Mg2Si (Fm-3m) | r²SCANh | electronic part of the relative permittivity (εel) 12.1; vs measured: electronic permittivity 13.3 (300 K, quoted from Madelung's handbook)
Cd2SiO4 (Fddd) | B3LYP | stiffness matrix element C33 272 GPa | stiffness matrix element C44 25.3 GPa | stiffness matrix element C66 38.3 GPa
Mn5Si3-type Y5Si3 | r²SCAN | ΔHf -0.79 eV/atom
Y5Pb3 (P6_3/mcm) | revPBE+D3 | cell volume per atom 28.3 Å³ per atom
scheelite-type LiGdF4 | RPBE | ε(0) 9.9
cubic AlP | r²SCAN | longitudinal sound speed cl 8.25 km s⁻¹ | S-wave velocity VS 4.69 km s⁻¹ | T_Debye 563 K; vs measured: Debye temperature 687 K (300 K)
bixbyite In2O3 (Ia-3) | rVV10 | stiffness matrix element C33 218 GPa | stiffness matrix element C44 55.4 GPa | stiffness matrix element C66 55.4 GPa
Na2Ti6O13 (C2/m) | B3LYP | theoretical smallest valence-to-conduction band separation at the same k-point 4.86 eV; vs measured: band gap 3.5 eV (powder)
Mo2S3 (P21/m) | RPBE | magnetic moment 0.00 μB/atom
zinc-blende InSb (F-43m), on the r2SCAN+rVV10 structure | DD-RSH-CAM | theoretical smallest valence-to-conduction band separation at the same k-point 0.40 eV; vs measured: band gap 0.17 eV (sphalerite, 300 K, direct)
Tl4Nb2S11 (P-1) | B3LYP | theoretical smallest valence-to-conduction band separation at the same k-point 2.61 eV
spinel CdIn2O4 (Fd-3m), on the r2SCAN structure | QSGW with the vertex | theoretical smallest valence-to-conduction band separation at the same k-point 3.84 eV
gamma-Ag2WO4, r2SCAN-optimized structure | r²SCANh | theoretical bandgap 3.00 eV; vs measured: band gap 3.21 eV (powder, diffuse reflectance)
CdI2-type SnSe2 | rev-vdW-DF2 | ΔHf -0.34 eV/atom; vs measured: formation enthalpy -124.7 kJ/mol (298 K)
CaAlSiN3 (Cc) | vdW-DF3-opt2 | a-axis lattice constant 9.872 Å | lattice constant b 5.661 Å | c-axis lattice parameter 5.046 Å | angle β between lattice vectors a and c 90.15 deg
CrOCl (Pmmn) | r²SCAN+U+rVV10 | incompressibility 50 GPa; vs measured: bulk modulus 29 GPa (orthorhombic FeOCl-type layered ambient phase, single crystal, single-crystal x-ray diffraction in diamond anvil cell)
Hf3Ge2 (P4/mbm) | vdW-DF-cx | ΔHf -0.76 eV/atom
PbTaSe2 (P-6m2) | LAK | longitudinal sound speed cl 3.22 km s⁻¹ | S-wave velocity VS 1.69 km s⁻¹ | T_Debye 178 K; vs measured: Debye temperature 161 K (from the low-temperature heat capacity, on a single crystal)
RbPSe6 (Pca21) | HSE | ΔHf -0.40 eV/atom
YGa2 (P6/mmm) | LAK | cell volume per atom 21.6 Å³ per atom; vs measured: volume 21.10 Å³/atom (diffraction)
Heusler Pd2ZrAl | LAK | cell volume per atom 17.3 Å³ per atom
orthorhombic perovskite ScAlO3 | r²SCAN | cell volume per atom 9.3 Å³ per atom; vs measured: volume 9.30 Å³/atom (293 K, diffraction)
K2EuSiSe5 (P2_1/c) | GGA-PBEsol | Eu spin magnetic moment ms 6.71 Bohr magnetons
B2 TiOs (Pm-3m) | GGA-PBE | a-axis lattice constant 3.094 Å; vs measured: a = 3.077 Å (B2)
NdFeO3 (Pnma) | HSE06+D3 | ΔHf -2.77 eV/atom; vs measured: formation enthalpy -1362 kJ/mol (298.15 K)
Nb2CAs MAX phase | revPBE | cell volume per atom 14.6 Å³ per atom
perovskite SmScO3 | HSEsol (remark: 4f levels left out) | theoretical smallest valence-to-conduction band separation at the same k-point 6.26 eV; vs measured: SmScO3 (Pnma): band gap 5.55 eV (film, ellipsometry)
B2 ScAg | revTPSS | a-axis lattice constant 3.395 Å; vs measured: a = 3.412 Å (CsCl type, 298 K)
Na3Si17 (Fd-3m) | GGA-PBEsol | ΔHf -0.03 eV/atom
cubic HgTe (F-43m) | HSE06, corrected for spin-orbit coupling | theoretical bandgap 0.00 eV; vs measured: band gap 0.0 eV (zincblende, 298 K, zero-gap, direct)
InSb2Se4Br (C2/m) | B3LYP (remark: it relaxed far from the starting structure) | theoretical smallest valence-to-conduction band separation at the same k-point 2.14 eV; vs measured: band gap 1.35 eV (UV-vis diffuse reflectance)
α-NiS (P63/mmc) | B3LYP | incompressibility 96 GPa; vs measured: bulk modulus 156 GPa (NiAs type, diamond-anvil powder XRD)